Simulation summary

KSrSiTe<sub>3</sub> (C2/m, #12) by HSE06 -> calculated smallest direct gap 2.81 eV, calculated band gap with SOC 2.65 eV
pyrite-type MgTe<sub>2</sub> by r2SCAN+rVV10 -> V/N 29.2 Å^3/atom; vs experimental value: volume 28.89 Å³/atom (diffraction)
GaAl<sub>3</sub>O<sub>6</sub> (P-1, #2) by r2SCAN -> G 104 GPa, elastic modulus (E) 266 GPa
GeB31P32H (R3m), no spin by r2SCAN+rVV10 -> density 3.05 g/cm^3, cohesion energy 5.26 eV per atom
PbSc<sub>2</sub>Se<sub>4</sub> (Pnma, #62) by an optimally tuned hybrid (PBE-based) -> optimally tuned short-range exact-exchange fraction 30.6 %, spread Ω of the Wannier function used in the optimal tuning 3.94 Å²
YCuZn<sub>2</sub>O<sub>4</sub> (P-3m1, #164) by r2SCAN -> net spin moment 0.00 μB/atom
YAuTe<sub>2</sub> (Cm, #8), (2 0 -1) surface plane by r2SCAN+rVV10 (remark: may be polar) -> surface energy σ 0.31 J m⁻²
Ba3YIn2O4 (P-421m) by r2SCAN -> bulk modulus B<sub>0</sub> 54 GPa
HgBe4Te5 (I-4m2) by r2SCAN+rVV10 -> V/N 24.6 Å^3/atom
LaGaN2 (P4/nmm) by r2SCAN -> net spin moment 0.00 μB/atom
Fe<sub>14</sub>BeZn (P4/mmm, #123) by r2SCAN -> density 7.66 g/cm^3, energy above the convex hull of competing phases 28 meV/atom, cohesion energy 4.41 eV per atom, density of states at the Fermi level 0.62 per eV per atom
Ti<sub>3</sub>Co<sub>4</sub>Ga (R-3m, #166), (11-20) surface plane by r2SCAN (remark: on (11−20), next to Co and Ti) -> final-state energy for H<sub>2</sub>O dissociation onto adjacent sites (r2SCAN) -2.14 eV